| compound | symmetry | case | functional | remark | result | experimental value |
|---|---|---|---|---|---|---|
| RuOsTe4 | #10 | Sb_Os, sublattice concentration 1/4 | BEEF-vdW | - | calculated E_LUMO − E_HOMO 0.000 eV | - |
| CaAu2AgAl2 | #164 | (11-20) face, 6.6 Å thick film | r²SCAN | - | surface formation energy 1.10 J/m² | - |
| AuAsTe | #12 | (001) face, 19.7 Å thick film | HSE06 | - | calculated band gap 0.00 eV | - |
| FeCo6Ni5 | #71 | (001) face, 10.3 Å thick film | PET-OMat-S (machine-learned potential) | - | surface formation energy 2.46 J/m² | - |
| MgLa2Ni3Sb4 | #115 | V_Sb^0 (site 1 of 3), 30 atoms per supercell | GGA-PBEsol | - | density of states N(E) averaged over approximately E_F ± 0.4 eV 0.417 states/eV per atom | - |
| Sc3As2S | Immm | (001) surface, 11.3 Å film | mBEEF | - | density of states N(E) averaged over approximately E_F ± 0.2 eV 0.454 states/eV per atom | - |
| Nb4AlB | P4/mcc | neutral N interstitial, 24-atom cell, from the pure elements | OFR2 | doubtful: it includes the strain energy of another functional's geometry | E_f -1.19 eV | - |
| SrTiO3 | #148 | (11-20) face, 8.0 Å thick film | HISS | - | ionisation energy 7.37 eV | SrTiO3 (cubic perovskite, Pm-3m): ionisation energy 7.5 eV ((001) face, photoelectron spectroscopy) |
| NiAu4 | #87 | (100) face, 9.5 Å thick film | r²SCAN | - | vacuum work function 5.09 eV | - |
| alpha-Zn3V2O8 | - | Fe_Zn (site 1 of 2), sublattice concentration 1/6 | HSE06 | - | lattice constant a 6.115 Å; b lattice parameter 11.55 Å; c-axis length 8.273 Å; average distance from the dopant site to its 6 nearest neighbors 2.125 Å; ΔV/V (per-atom volumes) 0.444 % | - |
| CsMnAs | #129 | Sb_Mn, sublattice concentration 1/8 | SOGGA11 | doubtful: the cell's symmetry or starting geometry may have kept it from a lower structure | density of states N(E) averaged over approximately E_F ± 0.4 eV 0.444 states/eV per atom; spin polarisation of the electronic states near the Fermi level -25.49 %; M_tot per cell 5.17 Bohr magnetons | - |
| Cs2MgFeC6N6 | #225 | Ga_C, sublattice concentration 1/12 | HSE06 | - | calculated largest E_g near the Fermi energy 2.430 eV; calculated E_LUMO − E_HOMO 2.066 eV; M_tot per cell 1 Bohr magnetons; max. atomic spin moment m_s 0.620 Bohr magnetons | - |
| Mg2GeSe4 | I-42m | - | GGA-PBEsol | - | G_H 10.50 GPa; aggregate Young's modulus Y (VRH) 27.96 GPa; elastic stiffness c11 43.06 GPa; elastic stiffness c12 17.54 GPa; elastic stiffness c13 24.95 GPa | - |
| MnCo3Ni6 | #11 | - | r²SCAN | - | average distance d_avg from Co to the 12 nearest atoms 2.476 Å | - |
| UAu2Al | Pnma | La substituting for U, 1 in 8 | HISS | not the ground state | density of states N(E) averaged over approximately E_F ± 0.4 eV 0.319 states/eV per atom; spin polarisation of the electronic states near the Fermi level 10.07 %; M_tot per cell 15.83 Bohr magnetons; max. atomic spin moment m_s 2.652 Bohr magnetons | - |
| Sr2Ga3 | #43 | (100) face, 15.6 Å thick film | PBEsol+D3(BJ) | - | vacuum work function 2.59 eV | - |